DFT results

According to HSE, Al1 As6 Ga3 In3 Sb1 (space group Cm) has a computed Eg of 0.50 eV.

At the HSE06+D3 level, Ni1 O2 (space group P63mc) (-0.75% biaxial strain in the (0001) plane) shows a computed Eg of 2.75 eV.

At the HSE06+D3(BJ) level, Sb8Te3S9 (space group Pm) shows a computed Eg of 1.06 eV.

At the evGW0@PBEsol level, BaAl2SiSe6 (space group P1) (+1.2% biaxial strain in the (010) plane) shows a computed Eg of 3.76 eV.

According to RS-DDH, Ga3 Gd1 O6 (space group R3) (+2.4% uniaxial strain along [0001], other dimensions held) has a computed Eg of 4.71 eV.

According to r²SCAN, Co4 Nb1 Ni1 (space group F-43m) has a computed Eg of 0.00 eV.

According to vdW-DF2, antiperovskite Ca3SnO (+1.5% biaxial strain in the (111) plane) has a computed Eg of 0.00 eV.

According to r²SCAN+SOC, CuGePO (space group R3m) has a computed Eg of 0.53 eV.

At the r²SCAN level, Ga2 Pd1 Ru1 (space group P4/mmm) shows a computed Eg of 0.00 eV.

According to HSE, Cu1 P3 Sb1 Sn2 Zn1 (space group P1) has a computed Eg of 0.00 eV.

At the vdW-DF-C09 level, Cu1 O4 Zn3 (space group Pm-3m) shows a computed Eg of 0.00 eV.

At the HSE level, Na2Li3InO4 (space group C2) shows a computed Eg of 2.73 eV.

At the r²SCAN level, Al1 Hf1 Nb2 (space group P4/mmm) (on the lattice of TaNb2Al) shows a computed Eg of 0.00 eV.

At the B1WC level, Mg2 Se3 Sn2 Te1 (space group Cm) shows a computed Eg of 0.95 eV.

According to HSE, Ca4 O5 Zn1 (space group I4) has a computed Eg of 4.86 eV.

At the r²SCAN level, Fe7 N2 Zn1 (space group I4/mmm) shows a computed Eg of 0.00 eV.

At the HSE level, Cu1 Ir2 (space group I4/mmm) shows a computed Eg of 0.00 eV.

At the r²SCAN+SOC level, RbRaF6 (space group Pm-3) shows a computed Eg of 0.00 eV.

At the HSE level, BeHgMgSe3 (space group Imm2) shows a computed Eg of 1.90 eV.

According to HSE, Ge1 Pd6 Si2 (space group P-6) has a computed Eg of 0.00 eV.

According to r²SCAN+SOC, Al1 Ca1 Cu1 (space group P4/nmm) (on the lattice of CaPtAl) has a computed Eg of 0.00 eV.

At the r²SCAN level, rhombohedral BaBiO3 (space group R-3) (+1.12% shear strain between [1-100] and [0001]) (remark: doubtful: the cells may differ in a second way, such as a distortion that only some of them made, so their differences needn't come from the stated change) shows a computed Eg of 0.30 eV.

According to SCAN+rVV10, CuInSnTe3Se (space group P1) has a computed Eg of 0.43 eV.

According to GGA-PBEsol, Al1 Cu2 Ga1 O4 (space group Pmma) has a computed Eg of 1.42 eV. Experiment gives CuAl0.5Ga0.5O2 (alloy, R-3m) a band gap of 2.84 eV (optical absorption).

According to GW (G0W0 from r²SCAN), In2GaPAs2 (space group Imm2) has a computed Eg of 0.85 eV.

According to SCAN+rVV10, AgAuAl2Se4 (space group I-4) (on the lattice of AgAuGa2Se4) has a computed Eg of 0.93 eV.

At the HISS level, Al1 As5 Ga2 La2 (space group I-4m2) shows a computed Eg of 0.70 eV.

At the revTPSS level, Cu2SiS2Te (space group Imm2) (at 12 GPa) shows a computed Eg of 0.69 eV.

According to HSE, Ag4 Ca1 P2 (space group Cmmm) (at 10 GPa) has a computed Eg of 0.00 eV.

According to LDA, TiNbAl (space group P63/mmc) (+1.2% shear strain between [11-20] and [1-100]) has a computed Eg of 0.00 eV.

At the HSE level, C2 Cs1 S6 Sc1 (space group R-3) shows a computed Eg of 1.97 eV.

According to HSE, P1 Pd3 Y1 (space group I4mm) has a computed Eg of 0.00 eV.